1. 3R-molybdenum diselenide, -1.5% biaxial strain in the (0001) plane: r2SCAN0 computed electronic band gap 2.03 eV; vs observed: MoSe2 (R3m): optical gap = 1.54 eV (nanostructure, 1 layer, photoluminescence)
2. CdI2-type manganese dioxide: LDA (remark: doubtful: it includes the strain energy of another functional's geometry) energy difference ΔE with respect to the Pnma phase 64.51 meV/atom
3. trigonal Mo2 S3 Se1 (space group P3m1): HSE06 computed smallest direct gap 1.852 eV
4. cubic Cl6 Cs2 Sc1 Tl1 (space group Fm-3m), -0.8% biaxial strain in the (001) plane: LDA conduction-band effective mass 1.28 mₑ
5. TiSiO4 (space group F-43m), at 3 GPa: PBE (remark: doubtful) directional harmonic mean hole mass ⟨1/mh*⟩⁻¹ 1.648 mₑ
6. α-quartz-type aluminum orthophosphate, -2.4% biaxial strain in the (11-20) plane, other dimensions held: r2SCAN shortest Al–neighbor distance in the first coordination shell 1.730 Å, d_max from Al to its first coordination shell 1.741 Å
7. trigonal Cd1 Sb4 Te7 (space group P-3m1): r2SCAN+rVV10 computed electronic band gap 0.28 eV
8. orthorhombic O9 Te1 W2 (space group Cmmm), at 10 GPa: PET-OMAD-S (machine-learned potential) V/N 14.4 Å³/atom
9. hexagonal Mo1 O4 W1 (space group P-6m2): PBE+D3(BJ) C13 9.84 GPa, C33 57.96 GPa, C44 10.25 GPa, isotropic Poisson ratio (VRH) 0.268
10. orthorhombic O6 Si2 Zr1 (space group C222): HSE06@PBE computed electronic band gap 6.78 eV
11. molybdenum ditelluride, ultrathin sheet, +4.8% uniaxial strain along a shortest lattice vector: PBEsol ionization potential (IP) 5.00 eV
12. orthorhombic Al1 Ga3 N2 P2 (space group Cmm2), +3.6% biaxial strain in the (001) plane: PBEsol unit cell dimension a 7.264 Å, b 7.291 Å, c-axis length 4.742 Å, D_calc 4.313 g/cm³, ⟨dNN⟩ 2.096 Å, shortest N–neighbor distance in the first coordination shell 1.976 Å